Simulation summary

crystal & symmetry & case & theory & remark & result & observed \\
\hline
Co$_{3}$Ru$_{3}$Al$_{5}$Ge & Cmm2 & 1:1 superlattice & MACE-MPA-0 (machine-learned potential) & - & bulk modulus B 196 GPa & - \\
Ca$_{2}$Ni$_{3}$CuSiGe & P3m1 & 1:1 superlattice & r2SCAN & - & atomic volume 17.3 Å^3/atom & - \\
rock-salt hafnium mononitride & - & - & PBEsol & - & mean density of states in a window of roughly ±0.4 eV centred on E$_{F}$ 0.298 states/eV per atom & - \\
USbAsO$_{6}$ & C2/m & 2:2 superlattice & rVV10 & - & calculated band-gap energy 1.01 eV & - \\
MgMnMo$_{2}$O$_{8}$ & P2 & 1:1 superlattice & HSE06 & - & calculated band-gap energy 1.98 eV & - \\
Ba$_{2}$Ir$_{3}$Pt & R-3m & - & r2SCAN & - & θ$_{D}$ from the mean sound velocity 217.6 K & - \\
Sr$_{2}$VO$_{3}$ & P-3m1 & - & r2SCAN & not the ground state & atomic volume 14.2 Å^3/atom & - \\
Sr$_{3}$CaAg$_{2}$Sb$_{2}$ & P-4m2 & - & r2SCAN & doubtful: the gap is so narrow that the bands may be inverted & average electron effective mass 0.16 m_e & - \\
RuWCo2 & Pmm2 & 3 + 3 superlattice & PBEsol & - & mean density of states in a window of roughly ±0.4 eV centred on E$_{F}$ 1.029 states/eV per atom; spin polarization near E$_{F}$ 2.90 %; maximum spin magnetic moment on a single atom 0.549 μB & - \\
NbAu$_{4}$Ag & P4/mmm & - & PET-MAD-S 1.6 (machine-learned potential) & - & atomic volume 17.8 Å^3/atom & - \\
tantalum disilicide & I4/mmm & - & rMS-RPBEl & - & calculated band-gap energy 0.00 eV & TaSi2 (P6422): band gap 0 eV (a metal, no gap) \\
W2RhCo & P4/mmm & - & r2SCAN & - & mean density of states in a window of roughly ±0.4 eV centred on E$_{F}$ 0.631 states/eV per atom & - \\
ordered In$_{2}$Te$_{0.5}$S$_{0.5}$ & Amm2 & - & r2SCAN+SOC & - & mean density of states in a window of roughly ±0.4 eV centred on E$_{F}$ 0.306 states/eV per atom & - \\
TaNb$_{2}$WGa$_{2}$ & P4mm & 2:2 superlattice & r2SCAN & - & density 11.45 g/cc; average nearest-neighbor distance ⟨d$_{NN}$⟩ 2.794 Å; lattice constant a 3.394 Å; c 17.38 Å; mean nearest-neighbour (NN) distance of tantalum for a coordination number of 10 2.842 Å; mean nearest-neighbour (NN) distance of tungsten for a coordination number of 10 2.797 Å & - \\
ScTiGa & P4/nmm & - & PET-OMat-S (machine-learned potential) & - & atomic volume 19.3 Å^3/atom & - \\
LiAgP$_{2}$ & Cc & - & PBEsol & - & density 4.312 g/cc; average nearest-neighbor distance ⟨d$_{NN}$⟩ 2.343 Å; lattice constant a 6.822 Å; b-axis length 8.881 Å; c 5.406 Å; conventional unit cell angle β 123.8 deg & - \\